First-principles data

Task: estimate the DFT (r2SCAN) result for BaMgAg2Si (I-4m2, tetragonal).
Answer: theoretical density 5.658 g cm⁻³, avg. NN distance rNN 2.850 Å, cell length a 4.545 Å, c-axis lattice parameter 11.52 Å and average Si-site bond length (4 nearest neighbors) 2.680 Å

Task: estimate the DFT-PBEsol result for Rh3Al (Pm-3m, cubic).
Answer: theoretical density 10.31 g cm⁻³, avg. NN distance rNN 2.674 Å, cell length a 3.781 Å and average Al-site bond length (12 nearest neighbors) 2.674 Å
Experimentally, it has a = 3.808 Å (Cu3Au type). Experimentally, Rh3Al (phase not stated) has a density of 10.089 g/cm³ (X-ray).

Task: estimate the DFT (r2SCAN) result for ZnCuAg4 (C2/m).
Answer: theoretical density 9.833 g cm⁻³, avg. NN distance rNN 2.757 Å, cell length a 4.759 Å, b 8.701 Å, c-axis lattice parameter 4.755 Å and interaxial angle β in the conventional cell 106.0 °

Task: estimate the DFT (r2SCAN) result for Zr3Cu4Si2 (P-62m, hexagonal).
Answer: theoretical density 7.003 g cm⁻³, avg. NN distance rNN 2.500 Å, cell length a 6.331 Å, c-axis lattice parameter 3.989 Å and average Si-site bond length (9 nearest neighbors) 2.654 Å
Measurements on it find a = 6.372, c = 3.98 Å (diffraction).

Task: estimate the DFT (r2SCAN) result for CsYTe2 (R3m, rhombohedral).
Answer: theoretical density 4.957 g cm⁻³, avg. NN distance rNN 3.289 Å, cell length a 4.529 Å, c-axis lattice parameter 26.99 Å and average Y-site bond length (6 nearest neighbors) 3.121 Å

Q: What does DFT (r2SCAN) give for HfAgSn (P6_3mc, hexagonal)?
A: The theoretical density is 11.07 g cm⁻³, the avg. NN distance rNN is 2.847 Å, the cell length a is 4.713 Å, the c-axis lattice parameter is 6.315 Å and the average Hf-site bond length (14 nearest neighbors) is 3.148 Å.

Task: estimate the DFT (r2SCAN) result for Li2GeSe3 (Cc, monoclinic).
Answer: theoretical density 3.766 g cm⁻³, avg. NN distance rNN 2.395 Å, cell length a 6.923 Å, b 12.55 Å, c-axis lattice parameter 6.779 Å and interaxial angle β in the conventional cell 104.5 °

Task: estimate the DFT (r2SCAN) result for Al5N2SbP2 (Cm, monoclinic).
Answer: theoretical density 3.418 g cm⁻³, avg. NN distance rNN 2.083 Å, cell length a 19.15 Å, b 3.571 Å, c-axis lattice parameter 5.108 Å and interaxial angle β in the conventional cell 105.4 °

Task: estimate the DFT (r2SCAN) result for Ag2CdPbS2Se2 (Fmm2, orthorhombic).
Answer: theoretical density 5.822 g cm⁻³, avg. NN distance rNN 2.564 Å, cell length a 8.318 Å, b 8.535 Å, c-axis lattice parameter 12.17 Å and average Pb-site bond length (4 nearest neighbors) 2.617 Å

Task: estimate the DFT (r2SCAN) result for Ca3Mg3Ag5Au (Cm, monoclinic).
Answer: theoretical density 5.665 g cm⁻³, avg. NN distance rNN 2.837 Å, cell length a 8.191 Å, b 14.22 Å, c-axis lattice parameter 5.429 Å and interaxial angle β in the conventional cell 120.5 °

Q: What does DFT (r2SCAN) give for lithium auride (P4/nmm, tetragonal) (4/4 SL)?
A: The theoretical density is 9.572 g cm⁻³, the avg. NN distance rNN is 2.657 Å, the cell length a is 3.414 Å, the c-axis lattice parameter is 12.14 Å, the mean nearest-neighbour (NN) distance of lithium for a coordination number of 8 is 2.862 Å and the mean nearest-neighbour (NN) distance of gold for a coordination number of 8 is 2.791 Å.

Task: estimate the DFT (r2SCAN) result for Tl3BiTe4 (I4/mmm, tetragonal).
Answer: theoretical density 8.197 g cm⁻³, avg. NN distance rNN 3.180 Å, cell length a 6.376 Å, c-axis lattice parameter 13.28 Å and average Tl-site bond length (6 nearest neighbors) 3.251 Å

Q: What does DFT (r2SCAN) give for YGa4ScN6 (P3m1, trigonal)?
A: The theoretical density is 5.321 g cm⁻³, the avg. NN distance rNN is 1.989 Å, the cell length a is 3.315 Å, the c-axis lattice parameter is 16.30 Å and the average Sc-site bond length (4 nearest neighbors) is 2.078 Å.

Q: What does DFT (r2SCAN) give for Cs3RbTe2 (P-4m2, tetragonal)?
A: The theoretical density is 3.512 g cm⁻³, the avg. NN distance rNN is 3.833 Å, the cell length a is 6.277 Å, the c-axis lattice parameter is 8.874 Å and the average Te-site bond length (8 nearest neighbors) is 3.844 Å.

Task: estimate the DFT-PBEsol result for GdGaO3 (C2/m).
Answer: theoretical density 7.221 g cm⁻³, avg. NN distance rNN 2.023 Å, cell length a 11.41 Å, b 3.275 Å, c-axis lattice parameter 6.937 Å and interaxial angle β in the conventional cell 102.7 °

Q: What does DFT (r2SCAN) give for CaZnSi (P4/nmm, tetragonal)?
A: The theoretical density is 3.628 g cm⁻³, the avg. NN distance rNN is 2.744 Å, the cell length a is 4.203 Å, the c-axis lattice parameter is 6.921 Å and the average Zn-site bond length (12 nearest neighbors) is 2.878 Å.

Task: estimate the DFT-PBEsol result for LaRuC2 (Amm2, orthorhombic).
Answer: theoretical density 7.407 g cm⁻³, avg. NN distance rNN 1.897 Å, cell length a 4.036 Å, b 4.730 Å, c-axis lattice parameter 6.200 Å and average Ru-site bond length (4 nearest neighbors) 2.058 Å

Task: estimate the DFT (r2SCAN) result for ScAlWO6 (P312, trigonal).
Answer: theoretical density 6.044 g cm⁻³, avg. NN distance rNN 1.930 Å, cell length a 4.943 Å, c-axis lattice parameter 4.568 Å and average Sc-site bond length (6 nearest neighbors) 2.144 Å

Q: What does DFT (r2SCAN) give for TaNbMo8 (Cmmm, orthorhombic)?
A: The theoretical density is 10.76 g cm⁻³, the avg. NN distance rNN is 2.730 Å, the cell length a is 4.491 Å, the b is 15.94 Å, the c-axis lattice parameter is 4.492 Å and the mean nearest-neighbour (NN) distance of tantalum for a coordination number of 8 is 2.787 Å.

Task: estimate the hybrid DFT (HSE06) result for LaAuSe2 (Pnnm).
Answer: theoretical density 7.119 g cm⁻³, avg. NN distance rNN 2.589 Å, cell length a 6.589 Å, b 7.583 Å, c-axis lattice parameter 4.611 Å and mean first-shell distance ⟨R⟩ for the Se site 2.440 Å

Task: estimate the DFT (r2SCAN) result for RbMgSbCl6 (P312).
Answer: theoretical density 2.578 g cm⁻³, avg. NN distance rNN 2.622 Å, cell length a 6.738 Å, c-axis lattice parameter 7.277 Å and average Sb-site bond length (6 nearest neighbors) 2.668 Å

Q: What does DFT (r2SCAN) give for NbTiWSi6 (P2, monoclinic)?
A: The theoretical density is 6.535 g cm⁻³, the avg. NN distance rNN is 2.531 Å, the cell length a is 4.708 Å, the b is 6.501 Å, the c-axis lattice parameter is 4.717 Å and the interaxial angle β in the conventional cell is 119.8 °.

Q: What does DFT (r2SCAN) give for BeCdZn2S4 (R3m, rhombohedral)?
A: The theoretical density is 4.028 g cm⁻³, the avg. NN distance rNN is 2.272 Å, the cell length a is 3.788 Å, the c-axis lattice parameter is 37.86 Å and the average S-site bond length (4 nearest neighbors) is 2.341 Å.

Task: estimate the r2SCAN+D3(BJ) result for N2IBrCl2 (P-1, triclinic).
Answer: theoretical density 2.862 g cm⁻³, avg. NN distance rNN 1.994 Å, cell length a 7.719 Å, b 7.757 Å, c-axis lattice parameter 7.774 Å and mean nearest-neighbour (NN) distance of bromine for a coordination number of 2 2.406 Å